Calculated properties

In the lab, unstrained GeF2 (P212121) shows a volume of 16.73 Å³/atom (diffraction). Calculations on GeF$_{2}$ (#19) (under uniaxial strain of +1.5% in the [001] direction) with rev-vdW-DF2 yield a mean atomic volume of 16 Å^3/atom.
Calculations on Sr$_{2}$OCl$_{2}$ (#65) with DFT-PBEsol yield a mean atomic volume of 23 Å^3/atom.
As measured, unstrained Ag2BaGeS4 (I-42m) has a volume of 23.36 Å³/atom (diffraction). Calculations on Ag$_{2}$BaGeS$_{4}$ (#121) (+2% isotropic strain within the (001) plane) with DFT-PBE yield a mean atomic volume of 25 Å^3/atom.
When unstrained TiN (Fm-3m) is measured, the volume is 9.49 Å³/atom (diffraction). With DFT-PBE, we obtain for rock-salt TiN (#225) (under uniaxial strain of +3% in the [001] direction) a mean atomic volume of 10 Å^3/atom.
Calculations on GeSiCSn (P3m1) with rev-vdW-DF2 yield a mean atomic volume of 19 Å^3/atom.
When LuBO3 (R-3c) at ambient pressure is measured, the volume is 11.31 Å³/atom (diffraction). With MACE-MPA-0 (machine-learned potential), we obtain for LuBO$_{3}$ (#62) (P = 3 GPa) a mean atomic volume of 10 Å^3/atom.
With DFT (r2SCAN), we obtain for V$_{2}$Nb$_{4}$C$_{3}$ (#12) a mean atomic volume of 13 Å^3/atom.
With DFT-PBEsol, we obtain for TaWTiC$_{3}$ (#12) a mean atomic volume of 10 Å^3/atom.